We ran r2SCAN meta-GGA on intermetallic Cs₂Ba₄Ag₂Au₂₁ (C2/m, monoclinic) and found that its volume is 24.7 Å³/atom. We ran r2SCAN meta-GGA on Bi₇La₈IO₃₂ (P1, triclinic) (NSP calculation) and found that its volume is 14.9 Å³/atom. We ran r2SCAN+rVV10 on marcasite-type ruthenium ditelluride and found that its volume is 22.9 Å³/atom. When RuTe2 (Pnnm) is measured, the volume is 22.66 Å³/atom (diffraction). We ran r2SCAN+rVV10 on Hg₃As₄O₁₂I₂ (C2/c, monoclinic) and found that its volume is 16.4 Å³/atom. When rock-salt ScP (Fm-3m) is calculated with r2SCAN meta-GGA, the volume is 18.8 Å³/atom. Measurements on ScP (Fm-3m) find a volume of 18.74 Å³/atom (diffraction). We ran r2SCAN+rVV10 on Mg4N2S (Fd-3m) and found that its volume is 14.6 Å³/atom. We ran r2SCAN meta-GGA on Cu₃AsTe₄ (P6₃mc, hexagonal) and found that its volume is 26.4 Å³/atom. We ran r2SCAN+rVV10 on K₃GePo₃ (C2/c, monoclinic) and found that its volume is 38.8 Å³/atom. When Os2ZrSi (Fm-3m) is calculated with r2SCAN meta-GGA, the volume is 15.1 Å³/atom. When KSr3SbO6 (C2/c) is calculated with r2SCAN meta-GGA, the volume is 15.8 Å³/atom. We ran r2SCAN meta-GGA on DyNbO4 (I41/a) and found that its volume is 12.3 Å³/atom. We ran r2SCAN+rVV10 on NdRhO3 (Pnma) and found that its volume is 11.9 Å³/atom. We ran DFT (PBEsol) on DyRuB₂ (dysprosium ruthenium boride) (Pnma, orthorhombic) and found that its volume is 12.1 Å³/atom. When HfInB (hafnium indium boride) (P-6m2, hexagonal) is calculated with r2SCAN meta-GGA, the volume is 16.6 Å³/atom. We ran r2SCAN meta-GGA on HfSn2GeO8 (I-42m) and found that its volume is 10.9 Å³/atom. When NaLi3Ti4B12 (R-3m) is calculated with r2SCAN meta-GGA, the volume is 10.4 Å³/atom. We ran r2SCAN+U on Cr₂Ti₂O₇ (chromium titanium oxide) (P-1, triclinic) and found that its volume is 10.2 Å³/atom. When Al₃VO₆ (aluminum vanadium oxide) (Pna2₁, orthorhombic) is calculated with r2SCAN+U, the volume is 9.4 Å³/atom. When BaHg₂ZnTe₄ (barium mercury zinc telluride) (I-42m, tetragonal) is calculated with r2SCAN+rVV10, the volume is 32.5 Å³/atom. We ran r2SCAN meta-GGA on ZrW3O8 (P63mc) and found that its volume is 12.3 Å³/atom. We ran r2SCAN meta-GGA on TaVSi (tantalum vanadium silicide) (P-62m, hexagonal) and found that its volume is 14.7 Å³/atom. When V₂W₂O₁₁ (vanadium tungsten oxide) (P-1, triclinic) is calculated with r2SCAN+D4, the volume is 13.5 Å³/atom. We ran r2SCAN meta-GGA on Sr₂HfTiO₆ (strontium hafnium titanium oxide) (P2₁/c, monoclinic) and found that its volume is 12.8 Å³/atom. When Bi₃Ge₅BTeO₁₈ (P1, triclinic) is calculated with r2SCANh, the volume is 14.0 Å³/atom.